Computed values

Calculations on monoclinic Bi39CdIn39O in Pm with r2SCAN+rVV10 yield a shear modulus of 12 GPa and a Young's modulus of 33 GPa.

Calculations on the (100) surface of LaPr2AlN4 in Ima2 with r2SCAN+rVV10 yield a surface energy of 1.1 J/m².

Calculations on trigonal Br8C12KSc8Ta8 in P-3m1 with r²SCAN yield a formation energy of -1.2 eV per atom.

Calculations on tetragonal SnSr4Te2 in I-42d (nonmagnetic calculation) with r²SCAN yield a formation energy of -1.4 eV per atom.

With r²SCAN, we obtain for CuGa2AsS2 in I-4m2 a binding energy of a hydrogen-like donor of 10.4 meV, an orbital radius of a hydrogen-like donor of 57.4 Å and a static permittivity that screens a point charge of 12.1.

With r²SCAN, we obtain for cubic BeO(331) surface in Fm-3m an ionization energy of 7.5 eV.

Calculations on tetragonal Al32SeSn15Te16 in P-4 with HSEsol yield a calculated band gap of 0.0 eV.

Calculations on rhombohedral Ba3Pt8Rb in R3m with r²SCAN yield a magnetic moment of 0.0 μB per atom.

Calculations on orthorhombic Ga2GeO5 in Pnma with HSE06 yield a magnetic moment of 0.0 μB per atom.

Calculations on orthorhombic CuO4V in Pbcn with r2SCAN+U yield a volume of 12 Å³ per atom.

With r2SCAN, from the Fermi surface, we obtain for orthorhombic MoNi2Ta3 in Fmm2 a mean plasma frequency of 3.34 eV.

Calculations on trigonal Bi2C8NaTaZr8 in P3m1 with r²SCAN yield a volume of 15 Å³ per atom.

Calculations on hexagonal La2Tl in P-6m2 with r²SCAN yield a largest atomic moment of 0.34 μB, a magnetisation of 0.00 T, a size of the spin polarisation at Fermi level of 0.00 % and a lead of parallel spins over the best other order of -18 meV per magnetic atom.

With r²SCAN, we obtain for tetragonal Ni5SiTe2(001) surface in I4/mmm (slab: large) an adsorption energy of O by r2SCAN of 2.62 eV.

Calculations on the (0001) surface of WO3 in P-3 (on: cation) with r²SCAN yield an adsorption energy of H2O on a metal or metalloid ion of -0.97 eV, an adsorption energy of NH3 on a metal or metalloid ion of -1.29 eV and an adsorption energy of H2O on a metal or metalloid ion less that of NH3 of 0.32 eV.

With HSE06, we obtain for monoclinic S35TaTcW17 in Cm a calculated band gap of 0.6 eV.

With r²SCAN, we obtain for the (001) surface of Lu2PtGe6 in C2/m a work function of 4.8 eV.

With r²SCAN, we obtain for tetragonal AlFeSi(110) surface in I4mm an adsorption energy of H by r2SCAN of -0.15 eV, an adsorption energy of N by r2SCAN of -0.22 eV and an adsorption energy of H less that of N by r2SCAN of 0.07 eV.

Calculations on cubic B6Co21Ge2 in Fm-3m with r²SCAN yield a shear modulus of 89 GPa and a Young's modulus of 236 GPa.

With r2SCAN+U, we obtain for orthorhombic FeGaO6Sr3 in Cmcm a calculated band gap of 2.5 eV.

With r2SCAN+U, we obtain for monoclinic ordered W0.5Mo0.5O3 in P21/c a density of 5.87 g/cm³ and an energy above competing phases of 3 meV/atom.

With r²SCAN, we obtain for orthorhombic CsGaSe3Yb in Cmcm a formation energy of -1.5 eV per atom.

Calculations on Ta10Te5Se13 in Cm with r2SCAN+rVV10 yield a shear modulus of 45 GPa and a Young's modulus of 110 GPa.

Calculations on BaCu2SnS4 in P3121 with HSE06 yield a calculated least direct gap of 1.79 eV, a calculated band gap with spin-orbit coupling of 1.76 eV, a density of 4.53 g/cm³ and an energy above competing phases of -43 meV/atom. When it is measured, the band gap is 1.96 eV (powder). When BaCu2SnS4 (trigonal, P31) is measured, the density is 4.582 g/cm³ (X-ray density from lattice parameters).

With r2SCAN+rVV10, we obtain for monoclinic Ba2H4Pd in P21/m an energy above competing phases of 46 meV/atom.

Calculations on cubic CdGe52Te in F-43m with r2SCANh yield a volume of 23 Å³ per atom.

Calculations on hexagonal Ba3ClF12ISr4 in P-6 with r²SCAN yield a magnetic moment of 0.0 μB per atom.

With r²SCAN, we obtain for orthorhombic AuBTi2 in Cmcm a shear modulus of 108 GPa and a Young's modulus of 271 GPa.

With r²SCAN, we obtain for Zr4SiCN4 in P3m1 a density of 6.45 g/cm³, a cohesive energy of 6.94 eV/atom and a states at Fermi level of 0.141 per eV per atom.

Calculations on orthorhombic B2Ni2VW in Pmn21 with r²SCAN yield a shear modulus of 185 GPa and a Young's modulus of 463 GPa.

With r2SCAN+rVV10, we obtain for orthorhombic Be3CdSe4 in Pna21 a shear modulus of 39 GPa and a Young's modulus of 100 GPa.

Calculations on orthorhombic NiV in Pmm2 with r²SCAN yield a formation energy of -0.1 eV per atom.